First-principles data

1. ordered Si0.5Ge0.5 in P4_322, +1.2% axial strain in the [001] direction: GFN1-xTB (tight binding) average volume per atom 23.2 A^3/atom
2. ordered ScSi0.5Ge0.5S3 in R3: MACE-MPA-0+D3(BJ) (machine-learned potential) average volume per atom 20.6 A^3/atom
3. periclase (magnesia), -0.8% axial strain in the [110] direction: PET-OMAD-S (machine-learned potential) average volume per atom 9.3 A^3/atom; vs experiment: unstrained MgO (Fm-3m): volume 9.44 Å³/atom (diffraction)
4. BaCu2Si in R-3m: r²SCAN average volume per atom 21.2 A^3/atom
5. ordered Cs0.2K0.2Rb0.6F in Cm: PET-MAD-S 1.6+D3(BJ) (machine-learned potential) average volume per atom 22.1 A^3/atom
6. MgLaCu2 in Fm-3m, +3.6% biaxial strain in the (111) plane: HSE12s average volume per atom 22.0 A^3/atom
7. stannite-type Cu2CoGeSe4: r2SCAN+rVV10 average volume per atom 21.0 A^3/atom
8. ordered ZnGePSb0.5As0.5 in P1: r²SCAN average volume per atom 22.5 A^3/atom
9. germanium(IV) fluoride (GeF4) in I-43m, at 1 gigapascals: LDA average volume per atom 12.9 A^3/atom; vs experiment: GeF4 (I-43m) at ambient pressure: volume 16.50 Å³/atom (diffraction)
10. LiAg3TiSe3S in R3m: r²SCAN average volume per atom 24.9 A^3/atom
11. K2ThPbSeS3 in Pm: rev-vdW-DF2 average volume per atom 29.0 A^3/atom
12. yttrium disilicide (YSi2) in Fddd: r²SCAN average volume per atom 19.2 A^3/atom; vs experiment: YSi2 (P6/mmm): volume 17.71 Å³/atom (diffraction)
13. copper gallium selenide (CuGaSe2) in P3m1: GGA-PBEsol average volume per atom 21.7 A^3/atom; vs experiment: CuGaSe2 (I-42d): volume 21.76 Å³/atom (293 K, diffraction)
14. Sr2CuGe in R3m: LDA average volume per atom 30.4 A^3/atom
15. Ba10CaLa in I4/mmm: HSE06 (remark: doubtful: it relaxed to a cell whose proportions differ from the given one's by over 8%) average volume per atom 62.5 A^3/atom
16. Sr4Te3 in R-3m: r2SCAN-L average volume per atom 41.0 A^3/atom
17. TiRhAl5 in P4/mmm: HISS average volume per atom 15.8 A^3/atom
18. OsHBr6 in C2/m, at 2 gigapascals: optB88-vdW average volume per atom 24.0 A^3/atom
19. KGaGeS4 in I-4: HSE06 average volume per atom 26.3 A^3/atom
20. WNb in Fd-3m: HSE12s average volume per atom 16.5 A^3/atom
21. ordered In0.5Ga0.25Al0.25Sb in I-4: PET-OMat-S+D3(BJ) (machine-learned potential) average volume per atom 31.8 A^3/atom
22. CaF2-type cobalt disilicide: r²SCAN average volume per atom 12.5 A^3/atom; vs experiment: volume 12.87 Å³/atom (diffraction)
23. InSb in P42/mnm: r²SCAN average volume per atom 37.2 A^3/atom; vs experiment: InSb (F-43m): volume 33.98 Å³/atom (diffraction)
24. TiRuNiAl in F-43m: LDA average volume per atom 12.7 A^3/atom